Simulation summary

Within LAK, Cd3SeTe2 in Imm2, orthorhombic (+3.6% shear strain between [010] and [100]) is found to have a calculated band gap of 1.31 eV.
Li2TaNbO6 in R3, rhombohedral (at 12 GPa) was studied in HSE06@PBE, where its calculated band gap equals 5.88 eV.
Within WC, aluminum orthoniobate in P-4m2, tetragonal is found to have a calculated smallest direct gap of 2.159 eV.
In the lab, TiS2 (C2/m) shows a volume of 39.12 Å³/atom (diffraction). Within rVV10, TiS2 in P63/mmc is found to have a volume of 19.7 Å³/atom.
Within PET-OMat-S (machine-learned potential), IrSTe in Cm is found to have a shear modulus (Hill average) of 42.33 GPa and a Young's modulus (Hill average) of 110.5 GPa.
MgGeSi2N4 in I-4 (at 8 GPa) was studied in r²SCAN, where its lattice constant a equals 4.791 Å, its lattice constant c equals 7.575 Å, its density equals 3.994 g/cm³ and its mean distance to the nearest neighbour equals 1.845 Å.
AuAg3 in Cmmm, orthorhombic (+3% uniaxial strain along [001]) was studied in LDA, where its density of states within about 0.2 eV of the Fermi level equals 0.283 states/eV per atom.
Within RPBE+D3, Al4SeS3 in P3m1, trigonal is found to have a volume of 22.8 Å³/atom.
Experiment gives NiSi (Pnma) a volume of 12.09 Å³/atom (diffraction). B2 NiSi in Pm-3m was studied in GGA-PBE, where its volume equals 11.5 Å³/atom.
Within GGA-PBE, CoNiSi4 in P4/mmm, tetragonal is found to have a lowest optical phonon at the zone centre (negative if imaginary) of 173.1 cm⁻¹.
Within GGA-PBE, Ga2PAs in P-4m2, tetragonal (remark: doubtful) is found to have a mean electronic relative permittivity of 12.39.
Within GGA-PBE, YInN2 in P-3m1, trigonal (at 2 GPa) is found to have a calculated smallest direct gap of 1.030 eV.
Au6CdZrSe6 in R3, rhombohedral (at 6 GPa) was studied in HSEsol, where its calculated smallest direct gap equals 0.467 eV.
Ga8Se7S in P3m1, trigonal (-3.6% biaxial strain in the (0001) plane) was studied in PBE+D3(BJ), where its lattice constant a equals 3.616 Å, its lattice constant c equals 32.24 Å, its density equals 5.197 g/cm³, its mean distance to the nearest neighbour equals 2.423 Å, its shortest distance from Ga to its first shell of neighbours equals 2.350 Å and its longest distance from Ga to its first shell of neighbours equals 2.441 Å.
Within r²SCAN, InGaO3 in R3c, rhombohedral (-0.8% biaxial strain in the (0001) plane) is found to have an energy relative to the unstrained cell of 1.887 meV/atom and a mean in-plane stress, positive in tension of -3.458 GPa.
Pd2Cu3 in P4/mmm, tetragonal (+3.38% shear strain between [110] and [001]) was studied in EAM (force field), where its energy relative to the unstrained cell equals 3.286 meV/atom and its shear stress equals 2.316 GPa.
K2NbSbO6 in Fm-3m was studied in SevenNet-0 (machine-learned potential), where its bulk modulus equals 152 GPa.
Mg2PI in R3m, rhombohedral was studied in PBEsol+D3(BJ), where its formation energy equals -0.69 eV/atom.
NdCoAuSi3 in P-6m2, hexagonal was studied in GGA-PBE (remark: not the ground state), where its magnetic moment equals 0.57 μB/atom.
Within GGA-PBE, a sheet of WMoSe4 is found to have a mean distance to the nearest neighbour of 2.544 Å, a height between the outermost atoms of 3.348 Å, a lattice constant a of 3.322 Å, a lattice constant b of 5.755 Å and a mean distance from the Se site to its 3 nearest neighbours of 2.546 Å.
A sheet of SnCrTe3 was studied in GGA-PBE, where its magnetic moment equals 0.60 μB/atom.
Measurements on NbO2 (I41/a) find a volume of 11.68 Å³/atom (diffraction). Within SevenNet-0 (machine-learned potential), rutile niobium(IV) oxide in P4_2/mnm, tetragonal is found to have a volume of 12.2 Å³/atom.
Within GGA-PBEsol, CaCdZnO3 in P3m1 (-1.5% biaxial strain in the (0001) plane) is found to have a strain normal to the (0001) plane of 1.677 %.
SrPb in Cmcm, orthorhombic was studied in LDA (remark: doubtful), where its mean Fermi velocity equals 4.526 10⁵ m/s.
BiInAsSb in R3m, rhombohedral (on the lattice of BiAlAsSb) was studied in GGA-PBE (remark: doubtful), where its mean Fermi velocity equals 9.839 10⁵ m/s.
Measurements on unstrained NbOCl3 (P-421m) find a volume of 23.43 Å³/atom (diffraction). niobium oxide trichloride in P-42_1m, tetragonal (+1.2% uniaxial strain along [100]) was studied in r²SCAN+D3(BJ), where its volume equals 23.0 Å³/atom.
Experiment gives unstrained HfO2 (monoclinic, P21/c) a smallest direct gap of 5.61 eV (powder, 300 K, diffuse reflectance). tetragonal hafnium(IV) oxide (+1.5% biaxial strain in the (001) plane) was studied in GGA-PBEsol, where its calculated smallest direct gap equals 4.391 eV.
Within GGA-PBEsol, ScCu2GaO4 in P-3m1, trigonal (remark: without LO-TO splitting) is found to have a highest zone-center phonon of 744 cm-1.
GaSc3O6 in R3, rhombohedral (-0.5% biaxial strain in the (0001) plane) was studied in r²SCAN, where its volume equals 11.2 Å³/atom.
cubic perovskite yttrium monoaluminate was studied in optB88-vdW, where its lowest optical phonon at the zone centre (negative if imaginary) equals -59.84 cm⁻¹.
Within vdW-DF-cx, Zr2VSnSe8 in P-3m1, trigonal is found to have a magnetic moment of 0.09 μB/atom.
Within RPBE, Fe4Co in Fmmm, orthorhombic is found to have a magnetic moment of 2.25 μB/atom.